DFT results

Formula, Symmetry, System, experiment, Theory, Remark, Result
MnNbSe3, P21/m, on the lattice of MnVSe3, -, r²SCAN+rVV10, -, density of states within about 0.2 eV of the Fermi level 0.478 states/eV per atom; largest spin moment on one atom 3.889 μB
Al2BAs3, Imm2, "+1.5% shear, axes [001] and [100]", -, LDA, -, theoretical band gap 0.74 eV
CAuClSe, Cmcm, (010) plane strained biaxially by -1%, -, HSE06+D3, -, mean electron mass 0.80 electron masses
GePbC2, P3m1, at 1 GPa, -, rev-vdW-DF2, -, theoretical band gap 0.00 eV
ZrSn3Se6Te2, P3m1, -, -, MS-PBEl, doubtful: it includes the strain energy of another functional's geometry, energy of formation -0.49 eV per atom
Na2YScTe4, P2/m, -, -, r²SCAN-L, -, volume 30.1 Å³ per atom
In3Al2PSb4, C2, -, -, r2SCAN, -, volume 30.5 Å³ per atom
ScRuC2, P4/nmm, -, -, mBEEF, -, volume 11.6 Å³ per atom
copper zinc germanium sulfide, Ama2, "(001)-plane biaxial strain: -3%, cell clamped out of plane", "unstrained Cu2ZnGeS4 (orthorhombic, Pmn21): band gap = 2.04 eV", HSE06, -, theoretical band gap 1.87 eV
PdHgCu3, C2/c, -, -, HSE06, -, density of states within about 0.2 eV of the Fermi level 0.226 states/eV per atom
Pt7Ni5, Pmm2, +2% biaxial strain in the (010) plane, -, PBEsol, -, net moment 0.46 μB per atom
FeB-type hafnium monosilicide, -, -, volume = 16.97 Å³/atom (diffraction), PET-OMat-S (machine-learned potential), -, volume 17.2 Å³ per atom
Pb2HfNbSe6, P4/mmm, -, -, MACE-MPA-0 (machine-learned potential), -, energy of formation -0.55 eV per atom
LaSeO, Cmce, -, -, vdW-DF, -, theoretical smallest direct gap 1.371 eV
BaSr2MgTe4, P2/m, -, -, MS-PBEl, -, energy of formation -1.52 eV per atom
Hf2N2O, I4/mmm, -, -, PBEsol, -, energy of formation -2.34 eV per atom